In the lab, unstrained TaP (I41md) shows a band gap of 0 eV (metallic, no gap). At the SG4 level, TaP (I41md) (-0.8% uniaxial strain along [110]) shows a calculated energy gap of 0.00 eV.
At the HSE06+D3 level, AuCN (P6mm) shows a calculated energy gap of 2.45 eV.
According to HISS, Ag2SnSSe2 (Cmc2_1) has a calculated energy gap of 1.40 eV.
At the DD-r2SCANH level, Cs2CaCd2Se4 (C2/m) (-3% biaxial strain in the (010) plane) shows a calculated energy gap of 3.07 eV.